DFT results

DD-r2SCANH run on ordered Mg0.75Cd0.25O (Cmmm, #65), at 10 gigapascals finished: calculated bandgap = 5.65 eV
HSE06 hybrid DFT run on In2GaAlSb3As (P1, #1), biaxially strained by -2% in the (001) plane finished: calculated bandgap = 0.89 eV
HSE06 hybrid DFT run on carobbiite (KF), biaxially strained by +1.6% in the (111) plane finished: calculated bandgap = 7.97 eV [observed: unstrained KF (rocksalt, Fm-3m): band gap = 10.7 eV]
AM05 run on Cu2ZnSnS3Se (P1, #1) (remark: doubtful: the gap is so narrow that the bands may be crossed or inverted) finished: calculated bandgap = 0.13 eV
HSE06 hybrid DFT run on TeSe2 (P4_12_12, #92) finished: calculated bandgap = 1.19 eV
HSE06 hybrid DFT run on Fr2Tl2I3Br (Pm, #6), uniaxial [001] strain of -2% finished: calculated bandgap = 3.71 eV
HSE06 hybrid DFT run on CsZnBiF6 (P312, #149), -1.5% (10-10) biaxial strain, out-of-plane dimension fixed finished: calculated bandgap = 5.92 eV
vdW-DF3-opt1 run on Y2ScInN4 (P4/mmm, #123), biaxially strained by -1.5% in the (001) plane finished: calculated bandgap = 0.00 eV
DFT-LDA run on ordered In0.875Al0.125Sb (F-43m, #216) finished: calculated bandgap = 0.00 eV
DD-r2SCANH+SOC run on ZnZrF6 (R-3, #148) finished: calculated bandgap = 12.25 eV
HSE06 hybrid DFT run on TiIrGeSi (P4mm, #99) finished: calculated bandgap = 0.00 eV
r2SCAN+D3(BJ) run on S (Cmcm, #63) finished: calculated bandgap = 1.30 eV [observed: S (Fddd): band gap = 2.65 eV (direct)]
HSE06+D3(BJ) run on ZrTe2 (R-3m, #166), biaxially strained by -0.5% in the (0001) plane finished: calculated bandgap = 0.00 eV
evGW0@r2SCAN run on ScNbO4 (C2/m), +2.4% biaxial strain in the (001) plane finished: calculated bandgap = 5.39 eV [observed: ScNbO4 (P2/c): optical gap = 4.8 eV (from a fit with excitons, not a Tauc plot, at room temperature, by diffuse reflectance, on a powder)]
optB88-vdW run on thortveitite-type Sc2Ge2O7 (C2/m), +3% biaxial strain in the (100) plane, other dimensions held finished: calculated bandgap = 3.69 eV
vdW-DF3-opt1 run on HfPt3S3Se5 (Pm, #6) finished: calculated bandgap = 0.20 eV
HSE06 hybrid DFT run on ZnTe (P3m1, #156) finished: calculated bandgap = 2.25 eV [observed: ZnTe (phase not stated): band gap = 2.26 eV (300 K, direct; zincblende and wurtzite not distinguished)]
DFT (PBEsol) run on NbO (Pm-3m, #221), uniaxial [111] strain of -0.5% finished: calculated bandgap = 0.00 eV [observed: unstrained NbO (NaCl type, Pm-3m): band gap = 0 eV (a metal, no gap)]
M06-SX run on HfTaNb2N4 (P4mm) finished: calculated bandgap = 0.00 eV
DFT-LDA run on TaIrGe (F-43m), +2% biaxial strain in the (110) plane finished: calculated bandgap = 0.88 eV [observed: unstrained TaIrGe (cubic half-Heusler (LiAlSi-type), F-43m): band gap = 1.64 eV (ceramic, 300 K, UV-vis diffuse reflectance)]
WC run on Ba2SrSnO (P4/mmm, #123) finished: calculated bandgap = 0.00 eV
HSE06 hybrid DFT run on InAlSTe (Pm), +1% biaxial strain in the (001) plane, other dimensions held finished: calculated bandgap = 1.43 eV
HSE06 hybrid DFT run on ordered Cd0.6Hg0.4Se (I-4m2, #119), uniaxial [100] strain of +1% finished: calculated bandgap = 0.70 eV
optB88-vdW run on BaMg2SeS2 (Immm, #71), uniaxial [001] strain of +1.5% finished: calculated bandgap = 1.80 eV